DFT results

As measured, InP (P63mc) has a band gap of 1.42 eV (nanostructure, 300 K, photoluminescence). With HSE06 hybrid DFT, we obtain for wurtzite InP [P63mc] a theoretical band gap of 1.1 eV. With HSE06@PBE, we obtain for Lu₂CaS₄ [#227] a theoretical band gap of 3.7 eV. With GGA-PBE, we obtain for Ge₅Si₃ [#8] (remark: doubtful: the gap is so narrow that the bands may be crossed or inverted) a theoretical band gap of 0.0 eV. With GGA-PBEsol, we obtain for TaNbN [#129] ([110] axis strained uniaxially by +0.8%) a theoretical band gap of 0.0 eV. With r2SCAN meta-GGA, we obtain for Ba₂PbHf₃O₉ [#123] a theoretical band gap of 3.8 eV. With GGA-PBE, we obtain for a 2D form of CdMnCl₄ (+2% in-plane uniaxial strain perpendicular to the shortest lattice vector, other dimensions fixed) a theoretical band gap of 1.9 eV. With PBE0, we obtain for fluorite-type SrF₂ ((001) plane strained biaxially by -2.25%, remaining dimensions unchanged) a theoretical band gap of 10.0 eV. Calculations on Ca₂LaNbO₆ [#225] with GGA-PBE yield a theoretical band gap of 3.0 eV. With GGA-PBEsol, we obtain for Pb₂HfNbO₆ [#123] ((100) plane strained biaxially by +2.25%, remaining dimensions unchanged) a theoretical band gap of 0.0 eV. Calculations on MgSn₅O₆ [#99] (+1.2% (001) biaxial strain) with HSE06@PBE yield a theoretical band gap of 1.2 eV. With GGA-PBEsol, we obtain for GaAl₂P₃ [#20] a theoretical band gap of 1.5 eV. With r2SCAN+rVV10, we obtain for Co4FePt3 [I4/mmm] (+1% biaxial strain in the (001) plane) a theoretical band gap of 0.0 eV. Calculations on AlBN₂ [#187] with GW (G0W0 from LDA) yield a theoretical band gap of 3.8 eV. With DFT-LDA, we obtain for a 2D form of HfBr₂ a theoretical band gap of 0.8 eV. With PBE+D3(BJ), we obtain for Bi₃Te₂Se [#156] a theoretical band gap of 0.2 eV. With HSE06 hybrid DFT, we obtain for TiPdTe2S2 [P2/m] a theoretical band gap of 0.0 eV. With HSE06 hybrid DFT, we obtain for ScAl₃O₆ [#8] a theoretical band gap of 6.2 eV. Calculations on FeCoB₂ [#26] with SCAN yield a theoretical band gap of 0.0 eV. Calculations on Ge2Si3C5 [R3m] with rev-vdW-DF2 yield a theoretical band gap of 0.0 eV. With HSEsol, we obtain for SrHgPCl [#25] a theoretical band gap of 0.9 eV. With GW (G0W0 from LDA), we obtain for PbBrI [P3m1] a theoretical band gap of 3.4 eV. Calculations on Mg3CdF8 [Cmmm] (+3% uniaxial strain along [100]) with vdW-DF yield a theoretical band gap of 5.2 eV. Calculations on Cd₆HgTe₇ [#160] ([0001] axis strained uniaxially by -1.5%) with RPBE yield a theoretical band gap of 0.4 eV. With GGA-PBEsol, we obtain for W3Ti2Si4 [C2/m] a theoretical band gap of 0.0 eV. Calculations on B₄As₃Sb [#8] ((001) plane strained biaxially by -3%, remaining dimensions unchanged) with HSE06@PBE yield a theoretical band gap of 1.2 eV. Calculations on TiSiO4 [Cmmm] (+4.5% uniaxial strain along [001]) with DFT-LDA yield a theoretical band gap of 1.0 eV. Calculations on SnGeO₄ [#65] ([100] axis strained uniaxially by +0.8%) with HSE06@PBE yield a theoretical band gap of 2.3 eV. Measurements on LaAlO3 (R-3c) at ambient pressure find a band gap of 5.6 eV (single crystal, optical measurement). Calculations on cubic perovskite LaAlO₃ (under 3 GPa pressure) with PBE+D4+SOC yield a theoretical band gap of 3.5 eV. With GGA-PBEsol, we obtain for TaNb₂PO₁₀ [#99] (cell parameters taken from TaNb₂VO₁₀) a theoretical band gap of 0.3 eV. With GW (G0W0 from PBEsol), we obtain for elpasolite-type Cs₂AgInF₆ a theoretical band gap of 4.7 eV. With GGA-PBEsol, we obtain for KTi2CP [P4mm] (-2.25% biaxial strain in the (110) plane, other dimensions held) a theoretical band gap of 0.0 eV. In the lab, Al0.5In0.5N (alloy, wurtzite, P63mc) shows an optical gap of 2.56 eV (film, sputtered on sapphire, degenerate n-type 10^20-10^21 cm-3, Burstein-Moss shifted). With HSE06@PBE, we obtain for InAlN₂ [#33] a theoretical band gap of 2.6 eV.